| Crystal | Space group | expt. | Method | Remark | Result |
|---|---|---|---|---|---|
| MoLiSe2 | #2 | - | HSE06 | - | theoretical minimum vertical gap between the valence and conduction bands 1.30 eV |
| metaboric acid | #4 | - | HSE06 | - | theoretical minimum vertical gap between the valence and conduction bands 9.29 eV |
| ScRbS2 | #166 | - | HSE06 | - | theoretical minimum vertical gap between the valence and conduction bands 3.69 eV |
| CsLuCdTe2Se | Cmcm | - | r²SCAN+rVV10 | - | theoretical minimum vertical gap between the valence and conduction bands 1.99 eV |
| Au5Na3K2H15 | #139 | - | HSE06 | - | theoretical minimum vertical gap between the valence and conduction bands 1.33 eV |
| CsPN2 | #64 | - | HSE06 | - | theoretical minimum vertical gap between the valence and conduction bands 4.06 eV |
| Tb4MgO4Cl6 | P-3m1 | - | r2SCAN | 4f levels left out | theoretical minimum vertical gap between the valence and conduction bands 5.16 eV |
| HgSbS3 | #2 | - | HSE06 | - | theoretical minimum vertical gap between the valence and conduction bands 2.19 eV |
| CuYSe2 | #156 | - | HSE06 | - | theoretical minimum vertical gap between the valence and conduction bands 2.53 eV |
| barium magnesium fluoride | #36 | optical gap 9.5 eV (absorption onset from transmission and excitation spectra) | HSE06 | - | theoretical minimum vertical gap between the valence and conduction bands 9.44 eV |
| SrSmO(BO3) | Amm2 | - | PBEsol | 4f levels left out | theoretical minimum vertical gap between the valence and conduction bands 3.42 eV |
| ordered Mg0.5Zn0.5Te | #115 | - | HSE06 | - | theoretical minimum vertical gap between the valence and conduction bands 2.55 eV |
| vacancy-ordered double perovskite rubidium hexabromopalladate | #225 | - | HSE06 | - | theoretical minimum vertical gap between the valence and conduction bands 1.32 eV |
| YLaK2O4 | #12 | - | HSE06 | - | theoretical minimum vertical gap between the valence and conduction bands 5.22 eV |
| NaO2H | #8 | - | HSE06 | - | theoretical minimum vertical gap between the valence and conduction bands 5.10 eV; crystallographic density Dx 2.34 g/cm³; decomposition energy (negative if stable) 179 meV/atom |
| H3SI | #160 | - | HSE06 | - | theoretical minimum vertical gap between the valence and conduction bands 4.80 eV |
| BaKP | #62 | - | HSE06 | - | theoretical minimum vertical gap between the valence and conduction bands 1.69 eV |
| Cd5Si5Sb2As8 | #82 | - | r2SCAN | - | theoretical minimum vertical gap between the valence and conduction bands 0.92 eV; theoretical band gap including spin-orbit coupling 0.86 eV |
| LiAlH4 | P21/c | - | HSE06 | - | theoretical minimum vertical gap between the valence and conduction bands 5.45 eV |
| AlSrSiH | #164 | - | HSE06 | - | theoretical minimum vertical gap between the valence and conduction bands 0.85 eV |
| In2BaPo4 | #82 | - | HSE06 | - | theoretical minimum vertical gap between the valence and conduction bands 1.23 eV |
| RaSn2P2 | I41/amd | - | HSE06 | - | theoretical minimum vertical gap between the valence and conduction bands 1.22 eV |
| antifluorite Mg2Sn | Fm-3m | smallest direct gap 1.2 eV, density 3.53 g/cm³ (antifluorite) | HSE06 | - | theoretical minimum vertical gap between the valence and conduction bands 2.05 eV; crystallographic density Dx 3.60 g/cm³; decomposition energy (negative if stable) -47 meV/atom |
| VCu2LiSe4 | #111 | - | HSE06 | - | theoretical minimum vertical gap between the valence and conduction bands 1.80 eV |
| Bi2CaTe4 | #166 | - | HSE06 | - | theoretical minimum vertical gap between the valence and conduction bands 1.15 eV |
| SnGeP2Se6 | P1 | - | r²SCAN+rVV10 | - | theoretical minimum vertical gap between the valence and conduction bands 1.79 eV |
| lead hexathiohypodiphosphate | #14 | band gap 2.46 eV (monoclinic) | HSE06 | - | theoretical minimum vertical gap between the valence and conduction bands 3.10 eV; theoretical band gap including spin-orbit coupling 2.61 eV |
| CH2N2 | #4 | - | HSE06 | - | theoretical minimum vertical gap between the valence and conduction bands 3.85 eV |
| BaI2 | Fm-3m | - | HSE06 | - | theoretical minimum vertical gap between the valence and conduction bands 4.48 eV |
| potassium arsenite | #57 | - | HSE06 | - | theoretical minimum vertical gap between the valence and conduction bands 5.16 eV |
| SrO2 | Pnma | - | HSE06 | - | theoretical minimum vertical gap between the valence and conduction bands 4.68 eV |
| CdGaPS | Cc | - | HSE06 | - | theoretical minimum vertical gap between the valence and conduction bands 2.09 eV; crystallographic density Dx 4.46 g/cm³; decomposition energy (negative if stable) 84 meV/atom |